compound	symmetry	case	functional	theoretical band gap [eV]	observed
Al2W(100) surface	No. 65	5.5 Å thin film	optB88-vdW	0.00	-
WTa2S6	No. 8	2D sheet, 2L	GGA-PBEsol	0.00	-
K2SeBr3Cl3	No. 166	-	r²SCAN+D3(BJ)	2.19	-
Hf3SeS5	No. 157	-	HSE	1.53	Hf3SeS5 (alloy, P-3m1): band gap = 1.73 eV (300 K, optical absorption edge)
LaLiCs2Cl6	No. 139	-	GGA-PBE	4.57	-
AlSc2N3(010) surface	No. 15	4.6 Å thin film	GGA-PBEsol	0.00	-
ZnO	-	slab cut parallel to the (10-10) plane, thickness ~11 Å, Cd replacing the outermost Zn atoms	GGA-PBE	0.44	-
AuCu3-type In3Sc(111) surface	-	12.9 Å thin film	PW91	0.00	-
CoFeB2	-	slab cut parallel to the (010) plane, thickness: approx. 8 Å, indexing: ordered cell, substitution: Mn for outermost Fe	RPBE	0.00	-
MgZnO2	Cm	(010) surface, 8.2 Å film	GGA-PBEsol	2.09	Mg0.5Zn0.5O (alloy): band gap = 4.5 eV (film)
GaInAs2	No. 156	-	r²SCAN0	1.41	Ga0.5In0.5As (alloy, F-43m): band gap = 0.81 eV
La4Pt4BiSb3	P-43m	-	PBEsol0	1.43	-
Co3Ti3Si2Ge	No. 174	-	PW91	0.00	-
SnLi2F6(10-10) surface	No. 162	8.7 Å thin film	GGA-PBEsol	5.53	-
CsRbO2	Imm2	(100) surface, 6.3 Å film	GGA-PBE	0.62	-
InC(0001) surface	No. 194	7.5 Å thin film	r²SCAN	0.00	-
ε-TaN(10-10) surface	No. 189	7.6 Å thin film	GGA-PBE	0.00	bulk TaN (ε, hexagonal, P-62m): band gap = 0 eV (a metal, no gap)
BiSb3Se4Te2	No. 6	2D sheet, layer number N = 1	HSE06@PBE	1.35	-
LaSbO4	No. 60	-	r²SCAN	3.85	-
AlGa2Sb3(110) surface	No. 20	5.8 Å thin film	HSE06@PBE	0.64	-
BiIn	-	slab cut parallel to the (110) plane, thickness ~10 Å, As replacing the outermost Bi atoms	PW91	0.19	-
AgBaAs(11-20) surface	No. 194	6.8 Å thin film	r²SCAN	0.18	-
SiGeO4	Cmmm	(100) surface, 12.3 Å film	GGA-PBE	2.44	-
ZnCdSrAs2	No. 156	-	HSE06@PBE	0.78	-
Al3As2Bi	I-4m2	-	HSEsol	1.22	-
MgCa(100) surface	No. 65	7.8 Å thin film	GGA-PBE	0.00	-
VNbTiWO8	No. 6	-	DFT-LDA	0.00	-
MoBaP2O8	No. 12	-	MS2	0.00	-
double perovskite WCuSr2O6	-	-	GGA-PBEsol	0.00	-
MgGeO3	No. 12	-	HSE06@PBE	4.45	MgGeO3 (Pbca): optical gap = 5.68 eV (polycrystal, 295 K, diffuse reflectance)
HInO2(100) surface	No. 31	6.6 Å thin film	HSE06@PBE	3.33	HInO2 (Pmn21): optical gap = 3.7 eV (at an unstated temperature, by diffuse reflectance, on a powder)
TaC	-	slab cut parallel to the (11-20) plane, thickness ≈ 11 Å	GGA-PBE	0.00	-